Computed values

| Compound | Space group | System | Functional | Result | experimental value |
|---|---|---|---|---|---|
| orthorhombic B4N3P | Amm2 | Va_{P}^{0}, 64-atom cell | DD-r2SCANH | computed widest gap near the Fermi level 1.466 eV; computed gap between filled and empty levels 1.466 eV; net spin moment of the cell 1 μB; largest spin moment on one atom 0.169 μB | - |
| tetragonal MoOBr4 | I4 | - | RS-DDH | computed widest gap near the Fermi level 1.253 eV; computed gap between filled and empty levels 1.253 eV | - |
| hexagonal thallium monobromide | P6_3/mmc | Hg_{Tl}, 1 in 18 | r2SCAN+rVV10 | computed widest gap near the Fermi level 1.114 eV; computed gap between filled and empty levels 0.374 eV | undoped TlBr (Pm-3m): band gap = 2.68 eV |
| trigonal In2SeS | P3m1 | S_{i}^{0}, 36-atom cell | HSE06+D3 | computed widest gap near the Fermi level 1.457 eV; computed gap between filled and empty levels 1.457 eV | - |
| monoclinic BaSrGeO4 | P2_1/m | O_{i}^{0}, 28-atom cell | GGA-PBEsol | computed widest gap near the Fermi level 3.307 eV; computed gap between filled and empty levels 3.307 eV | - |
| triclinic Sn2Si5CGe6 | P1 | Va_{Sn}^{0}, 42-atom cell | mBJ | computed widest gap near the Fermi level 0.599 eV; computed gap between filled and empty levels 0.000 eV | - |
| monoclinic W3S4Te2 | Cm | Mo_{W} (next to 5 S and 1 Te), 1 in 9 | LC-ωPBE | computed widest gap near the Fermi level 5.192 eV; computed gap between filled and empty levels 5.192 eV | - |
| monoclinic Fr2ZnTe2 | C2/c | I_{Te}, 1 in 12 | HSE | computed widest gap near the Fermi level 2.329 eV; computed gap between filled and empty levels 0.000 eV | - |
| monoclinic Ga4Al11GeSb16 | C2 | - | r²SCAN | computed widest gap near the Fermi level 0.548 eV; computed gap between filled and empty levels 0.000 eV | - |
| monoclinic CsBe2I5 | C2 | - | AM05 | computed widest gap near the Fermi level 3.980 eV; computed gap between filled and empty levels 3.980 eV | - |
| monoclinic Cs2Au2SnS4 | C2/c | Bi_{Sn}, 1 in 4 | GW (G0W0 from r2SCAN) | computed widest gap near the Fermi level 1.425 eV; computed gap between filled and empty levels 1.191 eV | - |
| monoclinic Mg3CdSn2O6 | Pm | Cu_{Sn} (4-fold site), 1 in 4 | HSE | computed widest gap near the Fermi level 1.966 eV; computed gap between filled and empty levels 1.966 eV; net spin moment of the cell 1 μB; largest spin moment on one atom 0.707 μB | - |